PbCdSeTe in R3m, rhombohedral
functional: PBEsol0
computed E$_g$ (direct): 1.804 eV

PbFe$_2$TiO$_6$ in R3, rhombohedral
functional: TPSS
computed E$_g$ (direct): 0.933 eV

copper indium selenophosphate, two-dimensional (2D) nanosheet, uniaxial strain of +1% parallel to the shortest primitive vector
functional: DFT-r2SCAN
computed E$_g$ (direct): 0.839 eV

copper zinc tin selenide in I$\bar{4}$2m, tetragonal
functional: HSE03
computed E$_g$ (direct): 0.433 eV
measured: Cu2ZnSnSe4 (tetragonal (kesterite or stannite), I-4): band gap = 0.93 eV (300 K, spectroscopic ellipsometry)

CuPt-ordered In$_{0.5}$Ga$_{0.5}$As in R3m, rhombohedral, +1.2% (0001) biaxial strain
functional: PBE0
remark: doubtful: the run may have ended in a false, metastable or unconverged electronic or spin state
computed E$_g$ (direct): 1.035 eV
measured: unstrained In0.5Ga0.5As (alloy, F-43m): band gap = 0.75 eV

CaMgTe2 in P3m1, +3.6% biaxial strain in the (0001) plane, other dimensions held
functional: PBE0@PBE
computed E$_g$ (direct): 3.454 eV

B2NP in P-4m2
functional: DFT-HSE06
computed E$_g$ (direct): 1.285 eV

AlScTa$_2$O$_8$ in P2, monoclinic, 12 GPa
functional: GLLB-SC
computed E$_g$ (direct): 6.733 eV

Ga$_4$AlPAs$_4$ in Cm, monoclinic, +0.75% (001) biaxial strain
functional: DFT-PBEsol
computed E$_g$ (direct): 0.846 eV

sinoite (disilicon dinitride oxide), -0.8% (001) biaxial strain
functional: DFT-HSE06
computed E$_g$ (direct): 6.651 eV

matlockite PbFCl, -1.5% (001) biaxial strain
functional: HSE06@PBE
computed E$_g$ (direct): 4.516 eV
measured: unstrained PbFCl (P4/nmm): optical gap = 4.59 eV (single crystal, transmission edge)

thallium lead triiodide in Pm$\bar{3}$m, cubic
functional: DFT (LDA)
computed E$_g$ (direct): 1.238 eV
measured: TlPbI3 (Cmcm): band gap = 2.25 eV (single crystal)

aluminium thiophosphate in P$\bar{4}$2c, tetragonal, +3% (001) biaxial strain
functional: GW (G0W0@PBE)
computed E$_g$ (direct): 4.287 eV

ordered Hf$_{0.5}$Zr$_{0.5}$O$_2$ in P$\bar{4}$m2, tetragonal, +2% (001) biaxial strain
functional: DFT-PBE
computed E$_g$ (direct): 3.963 eV

GaN in P63/mmc
functional: DFT-HSE06
computed E$_g$ (direct): 2.328 eV
measured: GaN (hexagonal, P63mc): band gap = 3.5 eV (0 K)

cubic lead zirconium oxide
functional: DFT-PBE
computed E$_g$ (direct): 2.428 eV